Simulation summary

karrooite (MgTi2O5) was studied in B3LYP, where its enthalpy of formation equals -3.3 eV per atom. Experiment gives it a formation enthalpy of -2509.3 kJ/mol (298 K, solution calorimetry).
Within PET-MAD (a learned potential that was trained on r2SCAN), at its own relaxed structure and not DFT's, Pd2Ga in Pnma is found to have an average volume per atom of 15 Å³ per atom. As measured, it has a volume of 14.54 Å³/atom (diffraction).
Within HSE, Pb4V2O4(Se2O5)(SeO3)4 in Fdd2 (on the r2SCAN structure) is found to have a theoretical minimum direct band gap of 3.61 eV.
Within HSE, Ca4GdO(BO3)3 in Cm (on the r2SCAN structure) (remark: on the structure from r²SCAN) is found to have an ε_∞ of 2.91.
full-Heusler Cu2MnIn was studied in revPBE, where its spin contribution to the Mn magnetic moment equals 3.75 μB.
β-CdTeO3 was studied in PBE0, where its theoretical bandgap energy equals 4.6 eV. Experimentally, CdTeO3 (phase not stated) has a band gap of 3.9 eV (direct).
monoclinic Cu2GeS3 in Cc (on the r2SCAN structure) was studied in DD-r2SCANH with spin-orbit coupling, where its theoretical bandgap energy equals 0.9 eV. Experiment gives it a band gap of 1.59 eV (exciton photoluminescence).
Within revTPSS, cubic BaF2 (remark: without LO-TO splitting) is found to have a highest-frequency Γ mode without LO–TO splitting of 234 cm-1. Experimentally, it has a highest zone-centre phonon of 240.9 cm⁻¹ (fluorite, single crystal, 300 K, Raman spectroscopy).
Within GGA-PBEsol, TmPO4 in I41/amd is found to have an average volume per atom of 11 Å³ per atom. As measured, it has a volume of 11.62 Å³/atom (diffraction).
Within r2SCANh, the cerium ruthenium phosphide CeRu4P12 in Im-3 (remark: in its own antiferromagnetic order) is found to have a total magnetic moment per atom of 0.0 μB/atom.
Within r2SCAN+rVV10, Reuss's bound, as under hydrostatic pressure, FeSiO3 orthopyroxene is found to have a bulk modulus K of 98 GPa. In the lab, FeSiO3 (Pbca) shows a bulk modulus of 101 GPa (295 K, Voigt-Reuss-Hill average of measured elastic constants).
L12 ScPt3 in Pm-3m was studied in optB88-vdW, where its unit cell dimension a equals 4.007 Å. When it is measured, a = 3.958 Å (ordered Cu3Au type).
Within HSE, the barium manganese oxide BaMnO3 in P63mc (on the r2SCAN+D3 structure) (remark: on the structure from r²SCAN+D3, of the electrons alone, at long wavelengths) is found to have a real part of the refractive index of 2.14 and a birefringence of 0.479.
rock-salt PbTe was studied in optB86b-vdW, where its average volume per atom equals 34 Å³ per atom. When it is measured, the volume is 33.60 Å³/atom (diffraction).
cubic NaClO3 was studied in rVV10, where its G (polycrystalline average) equals 16.5 GPa, its polycrystalline Young's modulus E equals 42.4 GPa, its isotropic Poisson ratio ν equals 0.288, its elastic modulus C11 equals 63.0 GPa, its elastic modulus C12 equals 18.6 GPa and its elastic modulus C13 equals 18.6 GPa. When it is measured, the shear modulus is 13.56 GPa (cubic, 298 K, Hill average of single-crystal constants, resonance), the Poisson's ratio is 0.277 (cubic, 298 K, Hill average of single-crystal constants, resonance), the C11 is 49.6 GPa (cubic) and the C12 is 13.9 GPa (single crystal, 299 K).
Within AFQMC, B2 CsI (on the r2SCAN+rVV10 structure) (remark: in a supercell of 4 atoms, carried to the infinite crystal by the RPA) is found to have an average volume per atom of 46 Å³ per atom. Measurements on it find a volume of 47.62 Å³/atom (diffraction).
Within OFR2, cubic SrF2 in Fm-3m is found to have a theoretical bandgap energy of 6.8 eV.
the barium bismuth indium selenide Ba2BiInSe5 in Cmc21 was studied in GGA-PBE, where its average volume per atom equals 31 Å³ per atom. Measurements on it find a volume of 30.29 Å³/atom (293 K, diffraction).
monoclinic KYbW2O8 was studied in r2SCAN, corrected for spin-orbit coupling, where its theoretical bandgap energy equals 0.8 eV.
Within LDA, the cesium potassium manganese fluoride Cs2KMnF6 in Fm-3m is found to have a spin contribution to the Mn magnetic moment of 3.10 μB.
the cobalt boride Co2B in I4/mcm was studied in BEEF-vdW, where its total magnetic moment per atom equals 0.8 μB/atom. Measurements on Co2B (I4/mcm) find a saturation moment per atom of 0.5222 μB (single crystal, easy-axis spontaneous magnetization from Arrott-Belov plots).
Ti2AlN MAX phase was studied in revPBE+D3, where its elastic modulus C33 equals 327 GPa, its elastic modulus C44 equals 150 GPa and its elastic modulus C66 equals 136 GPa.
Within GGA-PBE, HgIn2Te4 in I-42m is found to have an enthalpy of formation of -0.3 eV per atom.
Within an optimally tuned hybrid with spin-orbit coupling, Sr4V2O4(Se2O5)(SeO3)4 in Fdd2 (on the r2SCAN structure) is found to have a theoretical bandgap energy of 5.2 eV. Measurements on Sr4V2O4(Se2O5)(SeO3)4 (Fdd2) find a band gap of 2.66 eV (powder, UV-vis diffuse reflectance).
åkermanite (Ca2MgSi2O7) was studied in r²SCAN, where its energy required to separate the solid into free neutral atoms equals 6.13 eV per atom.
eitelite Na2Mg(CO3)2 was studied in GGA-PBE, where its elastic modulus C33 equals 87.4 GPa, its elastic modulus C44 equals 18.5 GPa and its elastic modulus C66 equals 59.1 GPa.
rock-salt CoO in Fm-3m (on the r2SCAN+U structure) was studied in r2SCAN+U with independent particles and r2SCAN+U's gap, at long wavelengths, where its real part of the refractive index equals 2.27 and its birefringence equals 0.0253. In the lab, it shows a refractive index of 2.3 (at 589 nm).
AlB2-type TaB2 in P6/mmm was studied in r²SCAN, where its bulk modulus K equals 318 GPa. In experiments on it, the bulk modulus is 336.3 GPa (AlB2-type hexagonal, powder, equation of state from high-pressure X-ray diffraction).
Within BEEF-vdW, half-Heusler TiPtSn in F-43m is found to have a unit cell dimension a of 6.255 Å. In experiments on it, a = 6.16 Å (diffraction).
Within HSE, P-phase NaNbO3 is found to have an enthalpy of formation of -2.6 eV per atom. Experiment gives it a formation enthalpy of -1315.9 kJ/mol (298 K).
pyrite-type NiS2 (on the r2SCAN structure) was studied in CAM-B3LYP, where its theoretical bandgap energy equals 5.1 eV. Experimentally, it has a band gap of 0.3 eV (cubic pyrite, 300 K, optical studies).
the lithium fluoride LiF was studied in revPBE, where its enthalpy of formation equals -2.8 eV per atom. Experiment gives LiF (Fm-3m) a formation enthalpy of -147.45 kcal/mol (single crystal, 298.15 K).